DFT results

K3NaBe2F8 (P-3m1) by DFT (PBE) -> mean atomic volume 14.8 Å3/atom
MgFeO2(OH) (P-3m1) by r2SCAN+rVV10 -> density 3.67 g/cm^3, signed distance to the hull of all other phases (positive above) 66 meV atom⁻¹, atomization energy per atom 4.90 eV atom⁻¹
copper cobalt sulfide Cu2CoS2 (I-4m2, no. 119) by r2SCAN+rVV10 -> density 5.45 g/cm^3, signed distance to the hull of all other phases (positive above) 149 meV atom⁻¹, atomization energy per atom 4.11 eV atom⁻¹
intermetallic MnBe2 (Fd-3m, no. 227) by r2SCAN meta-GGA -> bulk modulus B 107 GPa
gold aluminum oxide AuAlO2 (I41/a, no. 88) by r2SCAN+rVV10 -> shear modulus of elasticity 29 GPa, modulus of elasticity in tension 75 GPa
zirconium vanadium nitride ZrV2N2 (R-3m, no. 166) by DFT (PBE) -> formation energy per atom -1.09 eV atom⁻¹
cerium yttrium scandium oxide CeYSc2O6 (Pmn21, no. 31) by r2SCAN+U -> formation energy per atom -3.92 eV atom⁻¹
rubidium silver magnesium iodide RbAgMgI4 (I222, no. 23) by r2SCAN+rVV10 -> formation energy per atom -1.08 eV atom⁻¹
RhTe6Cl3 (R-3c, no. 167) by r2SCAN+rVV10 -> mean atomic volume 29.0 Å3/atom
CeCuOSe (P4/nmm, no. 129) by DFT (PBE) -> mean atomic volume 17.6 Å3/atom
UCuPO (P4/nmm, no. 129) by r2SCAN+rVV10 -> density 9.87 g/cm^3, signed distance to the hull of all other phases (positive above) -40 meV atom⁻¹, atomization energy per atom 6.00 eV atom⁻¹
intermetallic LaAl (Cmcm, no. 63) by r2SCAN meta-GGA -> mean atomic volume 26.6 Å3/atom
CsICl2 (R-3m, no. 166) by r2SCAN+rVV10 -> density 4.00 g/cm^3, signed distance to the hull of all other phases (positive above) -52 meV atom⁻¹, atomization energy per atom 2.60 eV atom⁻¹ [experiment: density 3.86 g/cm³]
manganese iron hydride Mn2FeH6 (Fm-3m, no. 225) by r2SCAN meta-GGA -> density 4.65 g/cm^3, signed distance to the hull of all other phases (positive above) -82 meV atom⁻¹, atomization energy per atom 2.90 eV atom⁻¹
L21 ScPt2In by DFT (PBE) -> density 12.71 g/cm^3, atomization energy per atom 5.28 eV atom⁻¹, electronic density of states at the Fermi level N(EF) 0.47 per eV per atom
Li2GeO3 (P21/c, no. 14), ion: Li, by: vacancy, directions: 1 by a learned potential (on structures that it relaxed and DFT didn't) -> Em for Li vacancy migration (ML potential) 0.36 eV
barium platinum silicide Ba2PtSi3 (P6/mmm, no. 191) by DFT (PBE) -> formation energy per atom -0.68 eV atom⁻¹
manganese nickel copper germanide Mn4Ni3Cu3Ge2 (P-6m2, no. 187) by r2SCAN meta-GGA -> maximum atomic magnetic moment μ_max 4.00 μ_B, μ0M 0.00 T, abs((N_↑ − N_↓)/(N_↑ + N_↓)) at EF 0.0 %, energy change from FM to the most stable non-FM ordering -78 meV per magnetic atom
mercury tungsten oxide HgWO4 (I41/a, no. 88) by HSE06 hybrid DFT -> mean atomic volume 13.2 Å3/atom [experiment: HgWO4 (C2/c): volume 13.47 Å³/atom (295 K, diffraction)]
thorium cobalt silicide Th3Co2Si7 (Cmmm, no. 65) by r2SCAN meta-GGA -> formation energy per atom -0.62 eV atom⁻¹
intermetallic Nb9Cu (R-3m, no. 166) by r2SCAN meta-GGA -> mean atomic volume 17.5 Å3/atom
rubidium tantalum nitride RbTaN2 (I-42d, no. 122) by DFT (PBE) -> density 6.05 g/cm^3, atomization energy per atom 5.77 eV atom⁻¹
CsMnN2 (Fd-3m) by r2SCAN+rVV10 -> formation energy per atom -0.41 eV atom⁻¹
tantalum boride TaB4 (C2/m, no. 12) by r2SCAN meta-GGA -> mean atomic volume 8.2 Å3/atom